Computed values

YbOCl (ytterbium oxychloride) (#166), uniaxial [11-20] strain of -1%
functional: B3LYP
remark: 4f levels left out
computed smallest direct gap: 6.963 eV

InGa3Al2As2Sb4 (P1), +2% uniaxial strain along [010]
functional: HSE06 hybrid DFT
computed smallest direct gap: 0.899 eV
elastic strain energy: 3.321 meV atom⁻¹
uniaxial stress (tension positive): 1.894 GPa

LiAlSe2 (lithium aluminum selenide) (#122)
functional: GW (G0W0 from HSE06)
computed smallest direct gap: 4.583 eV
experiment: LiAlSe2 (Pna21): band gap 3.6 eV (powder, optical band gap)

Ag2ZnSnS4 (I-42m), at 3 GPa
functional: r2SCAN0
computed smallest direct gap: 2.385 eV

Zn2Sc3AlO8 (#166)
functional: HSEsol
computed smallest direct gap: 4.931 eV

Ge2HgS2Te (#164), pressurized to 3 GPa
functional: HSE06 hybrid DFT
remark: doubtful
computed smallest direct gap: 1.149 eV

8H-ZnS (P63mc), -1.2% biaxial strain in the (11-20) plane
functional: GGA-PBEsol
computed smallest direct gap: 2.133 eV
experiment: unstrained ZnS (8H, P63mc): band gap 3.83 eV

WMnFeAl (#216)
functional: HSE06 hybrid DFT
remark: doubtful
computed smallest direct gap: 0.561 eV

W3Se2Te4 (#187), ε_biax = +2% in the (0001) plane, all other strains zero
functional: r2SCAN+rVV10
computed smallest direct gap: 0.258 eV

BaHfPb2O6 (#99)
functional: HSE06 hybrid DFT
computed smallest direct gap: 2.672 eV

MoSSe, 2D sheet
functional: HSE06@PBE
computed smallest direct gap: 2.028 eV

LaBaO2Br (#107)
functional: RS-DDH
computed smallest direct gap: 5.412 eV

oxammite (C2H10N2O5)
functional: LAK
computed smallest direct gap: 3.827 eV

RbKPb2Bi2 (#156)
functional: M06-SX
computed smallest direct gap: 0.536 eV

InBN2 (#156)
functional: GW (G0W0 from r2SCAN)
computed smallest direct gap: 1.765 eV

Cd5OTe4 (#119), pressurized to 2 GPa
functional: GGA-PBEsol
computed smallest direct gap: 0.559 eV

In6Se5S (P3m1)
functional: N12-SX
computed smallest direct gap: 1.264 eV

In3Al3As4P2 (#8), pressurized to 1 GPa
functional: evGW@r2SCAN
computed smallest direct gap: 1.934 eV

Ag2InGaO4 (#164)
functional: HSEsol
computed smallest direct gap: 2.657 eV

Li2CaMgI6 (#146)
functional: HSE06 hybrid DFT
computed smallest direct gap: 4.482 eV
hole conductivity effective mass (directional harmonic mean): 0.729 m_e

La3TaS7 (#63), under biaxial strain of +3% in the (001) plane
functional: r2SCAN meta-GGA
computed smallest direct gap: 1.453 eV

KRbLa2O4 (#187)
functional: DSH
computed smallest direct gap: 6.578 eV

Ga2S3 (gallium sesquisulfide) (#8)
functional: GLLB-SC
computed smallest direct gap: 2.970 eV
experiment: Ga2S3 (Cc): band gap 2.8 eV

C12H4Br4Se2S4 (P-1), on the lattice of C12H4I4Se2S4
functional: rVV10
remark: doubtful: the gap is so narrow that the bands may be crossed or inverted
computed smallest direct gap: 0.087 eV

RbPbCl3 (rubidium lead trichloride) (#148)
functional: r2SCAN+D3(BJ)
computed smallest direct gap: 4.213 eV

Na6Si2O7 (sodium pyrosilicate) (#13), under biaxial strain of -1% in the (001) plane
functional: DD-r2SCANH
computed smallest direct gap: 7.556 eV

C32H30O8S2 (#2), pressurized to 1.5 GPa
functional: HISS
computed smallest direct gap: 1.273 eV
hole conductivity effective mass (directional harmonic mean): 6.072 m_e

Cd5HgS3Se3 (#156)
functional: r2SCAN+D3(BJ)
computed smallest direct gap: 0.770 eV

Zr2N2O (#12), under biaxial strain of +2% in the (100) plane
functional: HSE06 hybrid DFT
computed smallest direct gap: 3.023 eV

Y2C3N6 (#12), under biaxial strain of -2.4% in the (001) plane
functional: DD-r2SCANH
computed smallest direct gap: 4.379 eV

Li5PO (#123)
functional: HSE06 hybrid DFT
computed smallest direct gap: 2.152 eV
hole conductivity effective mass (directional harmonic mean): 0.370 m_e

C16H4Cl4N4 (#2)
functional: rVV10
computed smallest direct gap: 1.572 eV